Computed values

We ran GGA-PBE on ceria (ceric oxide) ([110], [001] shear strain component = +1.5%) and found that its strain energy is 0.454 meV atom⁻¹ and its σ_shear is 0.742 GPa.

When WMoSeTe₃ (#156) is calculated with rev-vdW-DF2, the atomic volume is 24.3 Å³ per atom.

When an ultrathin sheet of WSeTe is calculated with r²SCAN (remark: without LO-TO splitting), the ω_max(Γ) is 277 cm⁻¹.

When EuAl₄ (#139) is calculated with GGA-PBEsol, the density is 4.224 g cm⁻³, the mean nearest-neighbour (NN) spacing is 2.714 Å, the a-axis length is 4.274 Å, the cell parameter along the c axis is 11.18 Å and the average distance from the Eu site to its 16 nearest neighbors is 3.396 Å. Experiment gives it a density of 3.997 g/cm³ (X-ray density) and a = 4.399, c = 11.174 Å (tetragonal BaAl4/ThCr2Si2 type, 300 K, powder X-ray diffraction).

When Mo2VReS8 (P-6m2) (+2% biaxial strain in the (0001) plane, other dimensions held) is calculated with PBE+D3(BJ), the mean nearest-neighbour (NN) spacing is 2.395 Å, the minimum first-shell distance around S is 2.363 Å and the maximum distance from S to its first-shell neighbors is 2.418 Å.

When SnPtS₄ (#10) ((001) plane strained biaxially by -2.25%) is calculated with MACE-MPA-0+D3(BJ) (machine-learned potential), the strain energy is 6.433 meV atom⁻¹ and the direction-averaged in-plane stress σ_ip (positive for tension) is -2.274 GPa.

When ordered Co₂Ge₀.₅Si₀.₅ (#26) is calculated with SevenNet-l3i5 (machine-learned potential), the E_form is -0.33 eV per atom.

We ran PET-MAD-S 1.6 (machine-learned potential) on InAl₂PAs₂ (#44) ((010) plane strained biaxially by -2.4%) and found that its strain energy is 11.81 meV atom⁻¹ and its direction-averaged in-plane stress σ_ip (positive for tension) is -3.400 GPa.

When Ga6NAs5 (P3m1) is calculated with GFN1-xTB (tight binding), the C44 is 23.42 GPa, the ν_H is 0.309, the Vickers hardness H_V from an empirical formula is 4.020 GPa, the longitudinal sound velocity v_l (polycrystalline) is 4.367 km s⁻¹, the speed of sound (shear waves, polycrystal) is 2.294 km s⁻¹ and the θ_D from elastic constants is 272.3 K.

When Li₂SiO₃ (dilithium metasilicate) (#36) (-3.6% biaxial strain parallel to (001), zero out-of-plane strain) is calculated with GGA-PBEsol, the conduction-band effective mass is 0.56 mₑ.

We ran r²SCAN on Cs3Co2NiF9 (Cm) and found that its largest on-site spin moment is 2.740 μ_B.

When YScInN₃ (#156) is calculated with GW (G0W0@LDA), the computed E_g (direct) is 3.054 eV.